{"formula": "Zn4SSe2Te (11-20) surface", "sg": "P3m1, #156", "case": "film 4.0 angstroms in thickness", "xc": "HSE06@PBE", "calculated direct gap Eg,dir [eV]": 3.800}
{"formula": "In2AlP3 (11-20) surface", "sg": "P3m1, #156", "case": "film 8.2 angstroms in thickness", "xc": "hybrid DFT (HSE06)", "calculated direct gap Eg,dir [eV]": 2.322}
{"formula": "GaInSb2", "sg": "P3m1", "case": "(11-20) surface, 9.1 Å film", "experiment": "bulk Ga0.5In0.5Sb (alloy, F-43m): band gap = 0.43 eV", "xc": "HSEsol", "calculated direct gap Eg,dir [eV]": 1.506}
{"formula": "InGaSbAs (11-20) surface", "sg": "R3m, #160", "case": "film 8.6 angstroms in thickness", "xc": "DFT-PBE", "calculated direct gap Eg,dir [eV]": 0.959}
{"formula": "AlBAs2", "sg": "R3m, #160", "xc": "PBE0@PBE", "calculated direct gap Eg,dir [eV]": 1.980}
{"formula": "GeZrO4", "sg": "Cmmm", "case": "(010) surface, 10.0 Å film", "xc": "r2SCAN+rVV10", "calculated direct gap Eg,dir [eV]": 1.237}
{"formula": "zinc blende CdSe (110) surface", "sg": "F-43m, #216", "case": "film 10.8 angstroms in thickness", "experiment": "bulk CdSe (zincblende, F-43m): band gap = 1.68 eV (298 K)", "xc": "HSE06@PBE", "calculated direct gap Eg,dir [eV]": 2.031}
{"formula": "GaAl2P3 (11-20) surface", "sg": "P3m1, #156", "case": "film 5.8 angstroms in thickness", "xc": "GLLB-SC", "calculated direct gap Eg,dir [eV]": 1.485}
{"formula": "SnGe2S3Se3", "sg": "P31m, #157", "case": "two-dimensional crystal, 1 monolayer", "xc": "HSE06@PBE", "calculated direct gap Eg,dir [eV]": 1.541}
{"formula": "AgCuS", "sg": "Cmcm", "case": "(010) surface, 13.5 Å film", "experiment": "bulk AgCuS (room-temperature orthorhombic (beta), Cmc21): band gap = 1.25 eV (powder, 300 K, diffuse reflectance)", "xc": "hybrid DFT (HSE06)", "calculated direct gap Eg,dir [eV]": 1.707}
{"formula": "rock-salt NaF", "sg": "Fm-3m", "experiment": "band gap = 11.5 eV (approximate value)", "xc": "HSE06@PBE", "calculated direct gap Eg,dir [eV]": 8.738}
{"formula": "InAs", "case": "(110)-oriented film, around 9 Å in thickness", "xc": "HSEsol", "calculated direct gap Eg,dir [eV]": 1.481}
{"formula": "MoSeTe", "sg": "P-3m1, #164", "case": "two-dimensional crystal, 1 monolayer", "xc": "PBE+D3(BJ)", "calculated direct gap Eg,dir [eV]": 1.389}
{"formula": "ordered Ge0.5Si0.5O2", "sg": "Cmmm, #65", "xc": "HSEsol", "calculated direct gap Eg,dir [eV]": 4.635}
{"formula": "Cd2AsCl (11-20) surface", "sg": "P3m1, #156", "case": "film 6.6 angstroms in thickness", "xc": "DFT-PBEsol", "calculated direct gap Eg,dir [eV]": 0.987}
{"formula": "ordered InAs0.5P0.5 (11-20) surface", "sg": "P3m1, #156", "case": "film 6.3 angstroms in thickness", "xc": "PBE0@PBE", "calculated direct gap Eg,dir [eV]": 2.550}